Calculations on rhombohedral AuAgZn6 (#166) with DFT (PBE) (remark: doubtful) yield a density of states within about 0.2 eV of the Fermi level of 0.220 states/eV per atom.
With DFT (PBEsol), we obtain for tetragonal ordered InP0.5As0.25Sb0.25 (#111) (remark: without LO-TO splitting) a highest zone-center phonon frequency of 291 cm-1.
Calculations on Li2VFeGa (Cmce) with DFT (PBE) yield a formation energy of 0.17 eV/atom.
With DFT (PBE), we obtain for a sheet of Ti2S3Se (-2% uniaxial strain along a shortest lattice vector) (remark: doubtful) an ionization energy of 6.20 eV.
With MACE-MPA-0 (machine-learned potential), we obtain for monoclinic GaScO3 (#8) a volume of 12.1 Å³/atom.
Calculations on tetragonal TiO2 (#137) with DFT (r2SCAN) yield a volume of 9.8 Å³/atom. As measured, TiO2 (P42/mnm) has a volume of 10.39 Å³/atom (300 K, diffraction).
Calculations on monoclinic ordered Sn1.5Ge1.5N4 (#6) (+0.75% isotropic strain within the (001) plane) with BLYP (remark: doubtful) yield a hole mass (harmonic mean over directions) of 2.845 m_e.
Calculations on tetragonal Bi2ScAlO6 (#123) (4 GPa) with DFT (r2SCAN) yield a volume of 11.7 Å³/atom.
With PBE+U, we obtain for orthorhombic Gd3AlO6 (#36) a net magnetic moment of 2.10 μB/atom.
With DFT (r2SCAN), we obtain for Ca4AuMnO6 (Cmcm) a largest spin moment on one atom of 3.970 μB.
With DFT (PBEsol), we obtain for monoclinic SiO2 (#15) (+0.8% isotropic strain within the (010) plane) a mean electron effective mass of 0.54 m_e. As measured, SiO2 (amorphous) has an electron mass of 0.5 m_e (film, tunnelling effective mass, thermally grown thin oxide, Fowler-Nordheim tunnelling).
With rVV10, we obtain for WNbS4 (P-6m2) a density of states within about 0.2 eV of the Fermi level of 0.484 states/eV per atom.